DFT results

We ran GGA-PBE on a (1 0 1) slab of RuNi (P4/mmm, tetragonal) (thickness t = 6.4 Å) and found that its work function is 5.02 eV.
When a sheet of C (R-3m) (1 layer) is calculated with r²SCAN+rVV10, the work function is 4.31 eV. In the lab, C (graphene, P63/mmc) shows a work function of 4.34 eV (monolayer, film).
When a (1 0 1) slab of CoNiSi₄ (P4/mmm, tetragonal) (thickness t = 6.2 Å) is calculated with GGA-PBE, the work function is 4.99 eV.
When a (1 0 0) slab of NaMnP (P4/nmm, tetragonal) (thickness t = 11.1 Å) is calculated with r²SCAN (remark: doubtful), the work function is 2.91 eV.